Simulation summary

Compound; Space group; Case; expt.; Method; Remark; Result
InAlBP3(11-20); P3m1; film thickness 3.7 Å; -; GW (G0W0 from r2SCAN); -; calculated bandgap 3.06 eV
Ti2Si2MoC5; R3m; neutral Ti-on-Si antisite defect (TiSi) (site 2 of 2), 40-atom supercell, referenced to the pure elements; -; WC; doubtful: it includes the strain energy of another functional's geometry; defect formation energy 0.09 eV
GaAlPSb; Pm; Ge substituting for Sb (site 2 of 2), 1 in 8; -; PBEsol; doubtful; substitution energy 0.51 eV
rubidium sodium bromide (Rb2Na3Br5); C2/m; (0 1 0) surface plane, film thickness 4.5 Å; -; PBEsol; -; ionization energy 5.88 eV
BiInSb2Se6; Cm; free-standing 2D crystal, layer count 2; -; r2SCAN+D3(BJ); -; energy of cleavage 0.33 J m⁻²
YGe; Pnma; (100) surface, 15.8 Å film; -; r2SCAN+rVV10; -; WF 2.51 eV
intermetallic La2Pt4Al3Sn; P-4m2; neutral Pt-site vacancy (VPt) (site 1 of 3), 30-atom supercell, referenced to the pure elements; -; HSE06; doubtful: it includes the strain energy of another functional's geometry; defect formation energy 2.23 eV
tetragonal SiS2; I-42d; Re substituting for Si, 1 in 8; -; OFR2; -; "strong-absorption edge at α = 10 × 10⁴ cm⁻¹ 2.614 eV; reflectance at 589 nm 22.35 %; n at 589 nm 2.793; extinction coefficient k at 589 nm 0.015; n at 193 nm 2.309; extinction coefficient k at 193 nm 1.811"
VFe2Pt2; -; (001) film, about 8 Å thick ({110} on the underlying tetragonal axes), with Ni for the outermost Pt; -; vdW-DF-C09; doubtful; "electronic density of states near the Fermi level (within about 0.2 eV) 1.250 states/eV per atom; degree of spin polarisation around EF -34.10 %; largest on-site spin moment 2.617 Bohr magnetons"
LaCo2SiP; I4mm; (100) surface, 7.9 Å film; -; LDA; doubtful: it includes the strain energy of another functional's geometry; surface energy 1.63 J m⁻²
intermetallic Y12In3Al; P4/mmm; Sn replacing In (SnIn) (site 2 of 2), 1-in-6 replacement; -; HSE06; doubtful: it includes the strain energy of another functional's geometry; substitution energy -0.47 eV
magnesium platinum zinc germanide (MgPt4Zn2Ge); P4/mmm; Ni replacing Zn (NiZn) (next to 4 Ge and 8 Pt), Ni doping level: 25%; -; SCAN+rVV10; -; "electronic density of states near the Fermi level (within about 0.4 eV) 0.320 states/eV per atom; degree of spin polarisation around EF -25.75 %; net μ_spin per cell 1.037 Bohr magnetons; largest on-site spin moment 0.830 Bohr magnetons"
yttrium platinum telluride (Y2PtTe); R3m; (11-20) surface plane, film thickness 10.3 Å; -; PBEsol; -; surface energy 1.11 J m⁻²
spinel SnGe2N4; -; neutral Ge-site vacancy (VGe), cell size N_atoms = 28; -; TASK; -; "net μ_spin per cell 4 Bohr magnetons; largest on-site spin moment 0.558 Bohr magnetons"
Cs2Rb2TeSSe4; Cm; -; -; MACE-MPA-0 (machine-learned potential); -; B0 11 GPa
Y2O3 (yttrium sesquioxide); C2/m; -; "Y2O3 (Ia-3): Young's modulus = 171.91 GPa (ceramic, dynamic elastic sphere resonance), longitudinal speed of sound = 6.88 km/s (at room temperature, by a pulse-echo method, on a polycrystal); Y2O3 (cubic, Ia-3): shear modulus = 66.3 GPa, Poisson's ratio = 0.3 (293 to 1273 K), transverse speed of sound = 3.609 km/s (polycrystal, 298 K, resonance), Debye temperature = 465 K (single crystal)"; PET-MAD-S 1.6 (machine-learned potential); -; "Hill shear modulus 46.49 GPa; Hill-averaged Young's modulus 125.8 GPa; ν_VRH 0.353; vL (polycrystal) 6.089 km/s; aggregate shear-wave velocity VS 2.902 km/s; θD from the mean sound velocity 407.3 K"